First-principles data

| Formula | Space group | System | Theory | Volume [Å³ per atom] | measured |
|---|---|---|---|---|---|
| SrP3 | C2/m, #12 | - | MACE-MPA-0 (machine-learned potential) | 23 | - |
| Cu2ZnSnS2Te2 | Fmm2, #42 | at 4 gigapascals | PET-OMat-S (machine-learned potential) | 23 | - |
| NaLiAg2Sr2S4 | Cm, #8 | - | DFT (r2SCAN) | 22 | - |
| Y2CuAu | Fm-3m, #225 | - | DFT (r2SCAN) | 22 | - |
| Zr4PdAg | P4/mmm, #123 | - | SOGGA | 20 | - |
| LaNi4Si | Cmmm, #65 | - | hybrid DFT (HSE06) | 14 | - |
| Ga5N2As3 | R3m, #160 | at 3 gigapascals | hybrid DFT (HSE06) | 17 | - |
| TiIrAl3 | P3m1 | - | optB86b-vdW | 17 | - |
| TiIn | P4/mmm, #123 | - | DFT (PBEsol) | 18 | - |
| Au2HPS4 | P1 | +1% biaxial strain in the (001) plane | DFT (r2SCAN) | 24 | - |
| In2AsN | P4/mmm, #123 | - | r²SCAN+SOC | 18 | - |
| VNi2 | I4/mmm, #139 | - | PET-OMat-S (machine-learned potential) | 12 | VNi2 (Immm): volume = 11.57 Å³/atom (diffraction) |
| LaAuS2 | R-3m, #166 | - | vdW-DF3-opt2 | 31 | - |
| YMoGa | P4/nmm, #129 | - | r²SCAN+rVV10 | 20 | - |
| CrB-type VB | Cmcm, #63 | ε_biax = -1.2% in the (100) plane | DFT (PBEsol) | 9 | unstrained VB (Cmcm): volume = 9.16 Å³/atom (295 K, diffraction) |
| Cu2NiSiS3Te | Cm, #8 | - | r²SCAN+rVV10 | 19 | - |